Simulation summary

GGA-PBEsol gives HfTiN2 in P4/mmm (-0.8% [110] uniaxial strain) a frequency of the lowest Γ-point optical mode (negative values denote imaginary frequencies) of 205.3 cm^-1.

In the lab, Ni0.75Pd0.25 (alloy, Fm-3m) shows a saturation moment per atom of 0.59 μB. DFT-LDA predicts that PdNi3 in Pmmm has a magnetic moment of 0.59 μ_B/atom.

vdW-DF-C09 gives Cu2PdH2 in I4/mmm a ΔE_f of 0.02 eV atom⁻¹.

PET-OMat-S (machine-learned potential) gives PtInSn in P4/mmm a bulk modulus B_0 of 88 GPa.

Experimentally, unstrained Li2SrSnS4 (I-42m) has a band gap of 3.1 eV (powder, optical absorption edge). PBE+D3(BJ) gives Li2SrSnS4 in I-42m (+2.4% [100] uniaxial strain) a calculated lowest direct band-gap energy E_dir of 2.302 eV.

SCAN gives barium trisulfide in P-42_1m (remark: doubtful: it includes the strain energy of another functional's geometry) a ΔE_f of -1.30 eV atom⁻¹.

GGA-PBEsol predicts that hafnium zirconate in Pc ((001) plane strained biaxially by -2.4%) has an electron effective mass m* of 1.24 m_e.

HSE06@PBE predicts that cubic SrF2 in Fm-3m (+1.6% biaxial strain in the (110) plane) has a calculated band gap E_g of 8.96 eV.

HSE06@PBE predicts that GeSi3O8 in Cmmm ((010) plane strained biaxially by +1.5%) has a calculated lowest direct band-gap energy E_dir of 5.192 eV.

PET-OMat-S (machine-learned potential) predicts that Hf4NbN5 in I4/mmm (remark: without LO-TO splitting) has a maximum zone-center phonon frequency (no LO-TO splitting) of 564 cm^-1.

HSE06@PBE gives LiHTaNbO6 in R3 a calculated band gap E_g of 5.52 eV.

SevenNet-0 (machine-learned potential) gives ZnSn3Te4 in Pm-3m a bulk modulus B_0 of 37 GPa.

GGA-PBEsol predicts that Ga3AlAs4 in Pmm2 (+3% [100] uniaxial strain, lateral dimensions fixed) has an avg. NN distance r_NN of 2.466 Å, a minimum first-shell distance around As of 2.464 Å and a maximum first-shell bond length around arsenic of 2.491 Å.

GGA-PBEsol gives Ta6Co7 in R-3m (applied [11-20]–[1-100] shear of +4.5%) an avg. NN distance r_NN of 2.470 Å, a minimum first-shell distance around Ta of 2.573 Å and a maximum first-shell bond length around tantalum of 3.164 Å.

GGA-PBEsol gives HfZrCu2Si4 in P4mm ((001) plane strained biaxially by -2%) a N(E) within ~0.2 eV of E_F of 0.368 states/eV per atom.

GGA-PBE predicts that Ca2Mn2N in P4/mmm ((001) plane strained biaxially by -0.5%) has a N(E) within ~0.4 eV of E_F of 0.792 states/eV per atom, an energy relative to the unstrained structure of 0.302 meV atom⁻¹ and a direction-averaged in-plane stress σ_ip (positive for tension) of -0.551 GPa.